Simulation summary

Zn7EuRb2 (Cmcm, No. 63) was studied in PBE+U, where its largest spin moment on one atom equals 6.750 μB. Within SevenNet-l3i5 (machine-learned potential), Sn2AlLiO6 (R3, No. 146) (biaxially strained by +1.2% in the (0001) plane) is found to have an energy relative to the unstrained cell of 3.179 meV/atom and a mean in-plane stress, positive in tension of 3.834 GPa. CSi7 (Amm2, No. 38) was studied in GFN1-xTB (tight binding), where its density of states within about 0.2 eV of the Fermi level equals 0.130 states/eV per atom. AuAgHg2 (Pmm2) (-2.25% biaxial strain in the (001) plane) was studied in DFT (PBEsol), where its volume equals 19 Å³/atom. Sn4VS9Se (P3m1, No. 156) (biaxially strained by -1.2% in the (0001) plane) was studied in DFT (PBEsol), where its density of states within about 0.4 eV of the Fermi level equals 0.177 states/eV per atom, its spin polarisation near the Fermi level equals 75.41 % and its largest spin moment on one atom equals 1.155 μB. Ga2Ag2Au (Aea2, No. 41) was studied in DFT (PBE) (remark: doubtful), where its density of states within about 0.2 eV of the Fermi level equals 0.352 states/eV per atom. L10 CuAu (biaxially strained by -1% in the (001) plane) was studied in EAM (force field) (remark: doubtful: it relaxed to a cell whose proportions differ from the given one's by over 8%), where its volume equals 14 Å³/atom. In experiments on unstrained CuAu (P4/mmm), the volume is 14.39 Å³/atom (diffraction). NaLiGe2 (C2/c) was studied in HSE06@PBE, where its computed smallest direct gap equals 0.986 eV. niobium arsenide (I4_1md, No. 109) was studied in DFT (PBE), where its shear modulus (Hill average) equals 86.51 GPa, its Young's modulus (Hill average) equals 220.4 GPa, its elastic constant C11 equals 268.2 GPa, its elastic constant C12 equals 140.7 GPa, its elastic constant C13 equals 110.2 GPa and its elastic constant C33 equals 219.9 GPa. Within WC, Ga6Al2P7As (P3m1) (+0.75% biaxial strain in the (0001) plane) is found to have a hole mass (harmonic mean over directions) of 0.303 m_e. Within DFT-LDA, In2AlP2As (P-3m1) is found to have a density of states within about 0.2 eV of the Fermi level of 0.435 states/eV per atom. Nb2VCN2 (I4mm, No. 107) was studied in DFT-LDA, where its magnetic moment equals 0.0 μB/atom. Within DFT (PBEsol), lanthanum oxychloride (P4/nmm, No. 129) (keeping the YOCl lattice) is found to have a lowest optical phonon at the zone centre (negative if imaginary) of 133.4 cm⁻¹, a mean electronic relative permittivity of 4.857, a long-wavelength refractive index (mean over directions) of 2.204 and a birefringence (extraordinary less ordinary index) of -0.014. Within DFT (PBE), Zn2CdS3 (Imm2, No. 44) (biaxially strained by -0.5% in the (100) plane) is found to have a longest distance from S to its first shell of neighbours of 2.555 Å and a strain normal to the (100) plane of 0.400 %. AlInN2 (P3m1, No. 156) (ordered, space group P3m1, 12% unlike pairs) was studied in r2SCAN meta-GGA, where its computed band gap equals 0.2 eV. Experiment gives Al0.5In0.5N (alloy, wurtzite, P63mc) an optical gap of 2.56 eV (film, sputtered on sapphire, degenerate n-type 10^20-10^21 cm-3, Burstein-Moss shifted). Within DFT (PBE), CuPt-ordered AlGaAs2 is found to have a volume of 24 Å³/atom. Within SevenNet-l3i5 (machine-learned potential), Al3Cu3Ag2 (P-6m2, No. 187) is found to have a lowest optical phonon at the zone centre (negative if imaginary) of -110.4 cm⁻¹. Within PBE+U, NiMnK14O9 (P3, No. 143) is found to have a formation energy of -1.3 eV/atom. Within DFT (PBEsol), potassium arsenite (Pbcm, No. 57) (biaxially strained by -1% in the (100) plane) is found to have a volume of 18 Å³/atom. As measured, unstrained KAsO2 (Pbcm) has a volume of 18.03 Å³/atom (diffraction). Zn3CaO4 (Amm2, No. 38) was studied in DFT (PBEsol) (remark: doubtful: it relaxed to a cell whose proportions differ from the given one's by over 8%), where its hole mass (harmonic mean over directions) equals 0.620 m_e and its energy relative to the I-42m order equals 41.80 meV/atom. Within RPBE, CsCa4AsO3 (P-6m2) is found to have a computed smallest direct gap of 2.057 eV. Within DFT (PBEsol), WVN2 (R-3m, No. 166) (remark: doubtful) is found to have a density of 11.79 g/cm³, a mean distance to the nearest neighbour of 2.076 Å, a lattice constant a of 2.926 Å, a lattice constant c of 14.97 Å and a mean distance from the V site to its 6 nearest neighbours of 2.051 Å. Within GFN1-xTB (tight binding), Ge2Si (I-4m2) (-2% biaxial strain in the (110) plane) is found to have a lowest optical phonon at the zone centre (negative if imaginary) of 65.21 cm⁻¹. AlGaO3 (R-3) (+3% biaxial strain in the (0001) plane) was studied in GLLB-SC, where its electron effective mass equals 0.35 m_e. rock-salt GaN (Fm-3m) was studied in HSE06 hybrid DFT, where its computed band gap equals 1.9 eV. Experimentally, GaN (wurtzite, P63mc) has a band gap of 3.45 eV (298 K). W2TeO9 (Cmmm, No. 65) (-3.6% uniaxial deformation along [001]) was studied in PET-OMat-S (machine-learned potential), where its volume equals 15 Å³/atom. Within PET-OMAD-S (machine-learned potential), MoNbN2 (P-6m2, No. 187) is found to have a formation energy of -0.9 eV/atom. Within r2SCAN meta-GGA, Cs2HfI6 (Fm-3m) (+3% biaxial strain in the (110) plane) (remark: without LO-TO splitting) is found to have a highest zone-center phonon of 151 cm-1. SrPbZrTiO6 (Pmm2) was studied in DFT (PBEsol), where its formation energy equals -2.9 eV/atom. Within HSE06 hybrid DFT, SnTiSr2O6 (P4/mmm, No. 123) (at 8 GPa) is found to have a computed smallest direct gap of 4.801 eV. HfRuN2 (P4/mmm) was studied in DFT (PBEsol), where its lowest optical phonon at the zone centre (negative if imaginary) equals -141.4 cm⁻¹. BiSbSeTe2 (Cm) was studied in r²SCAN+D3(BJ), where its volume equals 32 Å³/atom.